Simulation summary

Calculations on Pd9InSb2 (space group P-3m1) with r2SCAN+rVV10 yield a volume of 15.9 Å³ per atom.
With MACE-MPA-0 (machine-learned potential), we obtain for ScZrGe4 (space group F-43m) a volume of 19.0 Å³ per atom.
Calculations on MgAg2Cu (space group I4/mmm) (-2.4% biaxial strain in the (110) plane) with HSE06 yield a volume of 16.0 Å³ per atom.
Calculations on CdBiO2I (space group I4mm) with HSE06 yield a volume of 21.0 Å³ per atom.
Calculations on Ga3B2As4Sb (space group R3m) with PET-OMat-S+D3(BJ) (machine-learned potential) yield a volume of 20.0 Å³ per atom.
With r2SCAN+D3(BJ), we obtain for WSeTe (space group C2/m) a volume of 23.8 Å³ per atom.
Calculations on Ag2TeF6 (space group P-31m) with HSE06 yield a volume of 16.9 Å³ per atom.
Calculations on open-framework Si (Si24) (space group Cmcm) (+0.8% uniaxial strain along [010]) with PBEsol yield a volume of 21.7 Å³ per atom. As measured, unstrained Si (Fd-3m) has a volume of 20.02 Å³/atom (298 K, diffraction).
Calculations on HfTaNbC2 (space group Imm2) (+2% biaxial strain in the (001) plane) with MACE-MPA-0 (machine-learned potential) yield a volume of 14.1 Å³ per atom.
Calculations on ScAg2Zn (space group Fm-3m) with HSE06 yield a volume of 17.8 Å³ per atom.
Calculations on Sr2MnTeO6 (space group I4/m) with PET-OMat-S (machine-learned potential) (remark: not the ground state) yield a volume of 13.5 Å³ per atom.
Calculations on AuNO2F6 (space group P2/m) (at 2 GPa) with HSE06+D3(BJ) yield a volume of 12.4 Å³ per atom.